DFT results

- CSi3(11-20) surface (#160), film thickness 16.5 Å: DFT-PBE work function 4.58 eV
- Mo4SSeTe6 (Pm): PET-MAD-S 1.6 (machine-learned potential) (remark: doubtful: it includes the strain energy of another functional's geometry) formation energy -0.36 eV/atom
- IrNiSi2 (iridium nickel silicide) (#31): DFT-PBE lattice constant a 3.477 Å, lattice constant b 5.265 Å, lattice constant c 5.915 Å, density 9.418 g/cm³, mean distance to the nearest neighbour 2.368 Å, shortest distance between two atoms 2.361 Å
- Nb2SSe7Ta2 (#8), two-dimensional (2D) nanosheet, 2L: DFT-PBEsol density of states within about 0.2 eV of the Fermi level 0.552 states/eV per atom
- orthorhombic BaBr2 (Pnma), (001) surface, 14.8 Å film: PBE0@PBE calculated band gap 6.30 eV
- CuTe (Fm-3m), (110) surface, 9.5 Å film: DFT (LDA) (remark: doubtful: it includes the strain energy of another functional's geometry) surface energy 0.74 J/m2
- RbCdBr3 (Pm-3m): MACE-MPA-0 (machine-learned potential) highest zone-centre vibration of the computed cell 176.6 cm⁻¹
- Ga3S2Se (#12), two-dimensional (2D) nanosheet, 2L: DFT (LDA) calculated smallest direct gap 1.539 eV
- trigonal Te(0001) surface, film thickness 6.0 Å: hybrid DFT (HSE06) calculated band gap 0.89 eV [experiment: bulk Te (P3121): band gap = 0.33 eV]
- AsGa3PSb (#44), neutral Ga vacancy (V_{Ga}) (next to 2 As and 2 P), vs. pure elements, 30 atoms/cell: DFT (LDA) (remark: doubtful: it includes the strain energy of another functional's geometry) formation energy 3.25 eV
- intermetallic Ag5In3 (#164), Pb-on-Ag substitution (Pb_{Ag}) (site 2 of 3), 1 out of 20: DFT (r2SCAN) density of states within about 0.4 eV of the Fermi level 0.335 states/eV per atom
- RuSe2 (ruthenium selenide) (#205), (0 0 1) surface plane, film thickness 8.9 Å: DFT-PBEsol surface energy 1.19 J/m2
- ordered Mo0.5W0.5Se2 (#12), two-dimensional (2D) nanosheet, 1L: MACE-MPA-0+D3(BJ) (machine-learned potential) formation energy -0.56 eV/atom
- RhCoAl2 (P4/mmm), (110) surface, 8.3 Å film: WC density of states within about 0.2 eV of the Fermi level 0.528 states/eV per atom, spin polarisation near the Fermi level -17.89 %, largest spin moment on one atom 0.396 μB
- B20 RhSi (P213), neutral Si vacancy, 32-atom cell: DFT (r2SCAN) mean outward shift of the defect site's first shell of neighbours 0.043 Å, largest shift of a host atom 0.098 Å
- NbW2S4Se2 (Cm), sheet, 2 layers: DFT (LDA) density of states within about 0.2 eV of the Fermi level 0.391 states/eV per atom